Computed values

| formula | symmetry | measured | functional | formation energy from the elements [eV/atom] |
|---|---|---|---|---|
| MoTcTe2 | Pm | - | r²SCAN+rVV10 | -0.27 |
| B1 F4 Na1 | Pmn2_1 | B1 F4 Na1 (Cmcm): formation enthalpy = -1845 kJ/mol (298 K, Kubaschewski's thermochemical tables) | DFT (r2SCAN) | -3.17 |
| Mo2CH | P4/mmm | - | DFT (PBEsol) | -0.12 |
| KCuThS3 | Cmcm | - | DFT (r2SCAN) | -1.69 |
| Dy2 In1 Tl5 | P4/mmm | - | DFT (r2SCAN) | -0.34 |
| chalcopyrite-type AgFeS2 | - | - | DFT (r2SCAN) | -0.44 |
| La1 Lu1 Se3 | Cmcm | - | rev-vdW-DF2 | -1.97 |
| As1 Fe1 Na1 | P4/nmm | - | DFT (r2SCAN) | -0.41 |
| F3 In1 | Imma | F3 In1 (R-3c): formation enthalpy = -1189.9 kJ/mol (298 K) | DFT (r2SCAN) | -2.80 |
| rhombohedral GaF3 | - | formation enthalpy = -1160 kJ/mol (298 K, thermochemical tables) | HSE06+D3 | -2.79 |
| Cs1 Cu1 Mo1 O4 | F-43m | - | hybrid DFT (HSE06) | -1.71 |
| Pb2HgBr6 | P-1 | - | optB86b-vdW | -0.74 |